monoclinic IrRh2Si2 (C2/m) / rev-vdW-DF2 / calculated band gap 0.0 eV
trigonal arsenious oxide (P31c), P = 7.5 GPa / HISS / calculated band gap 4.1 eV; vs measured: As2O3 (monoclinic, P21/c) at ambient pressure: band gap = 4.0 eV
magnesium monoxide / r2SCANh / calculated band gap 6.5 eV; vs measured: band gap = 7.8 eV
Rh2PtCu2Al3 (Cmm2) / HSE06 / calculated band gap 0.0 eV
WPtRu (P4/nmm) / HISS+SOC / calculated band gap 0.0 eV
orthorhombic Y3SbSe2 (Immm) / HSE06 / calculated band gap 0.0 eV
trigonal SrZnSbH (P3m1) / DD-r2SCANH / calculated band gap 1.9 eV
trigonal MgZn2S3 (P3m1), ε_biax = +0.5% in the (0001) plane / HSE06 / calculated band gap 3.4 eV
tetragonal AuGaSe2 (P42/m), +2% biaxial (110) strain at constant perpendicular cell length / MGGAC / calculated band gap 3.1 eV
tetragonal RbLi2SeCl (I4mm), cell parameters taken from CsLi2SeCl / vdW-DF2 / calculated band gap 2.4 eV
Nb3TiC2Sn2 (P3m1) / PBEsol+SOC / calculated band gap 0.0 eV
monoclinic CuGaSeS (Cc) / HSE06 / calculated band gap 1.7 eV; vs measured: CuGaSeS (I-42d): band gap = 2.08 eV (experimental value quoted from Samanta)
10H-carborundum (P3m1), P = 12 GPa / HSE06 / calculated band gap 2.9 eV; vs measured: SiC (4H, P63mc) at ambient pressure: band gap = 3.26 eV (300 K)
monoclinic Ca2MoO5 (C2), P = 6 GPa / DD-PBE0 / calculated band gap 5.5 eV
orthorhombic barium orthothiosilicate (Ama2) / HSE06 / calculated band gap 4.1 eV
monoclinic PtTa2S4Se2 (C2/m) / BEEF-vdW / calculated band gap 0.0 eV
trigonal Si6GeC5 (P31m), shear strain of +4.5% between the [1-100] and [0001] directions / HSE06 / calculated band gap 2.2 eV
monoclinic Sn3S2BrCl (Cm), cell parameters taken from Pb3S2BrCl / HSE06 / calculated band gap 1.5 eV
SrCaAu2Sb2 (Cm) / LDA / calculated band gap 0.0 eV
rhombohedral Zr3SeS5 (R3) / DD-RSH-CAM / calculated band gap 1.9 eV
orthorhombic CaAg3Ga2 (Cmmm) / vdW-DF2 / calculated band gap 0.0 eV
rhombohedral Sr2RuGa (R3m) / GAM / calculated band gap 0.0 eV
B2PSb (R3m), at 8 GPa / CAM-B3LYP / calculated band gap 3.7 eV
monoclinic In2Ga2TeSeS2 (Cm) / HLE17 / calculated band gap 1.2 eV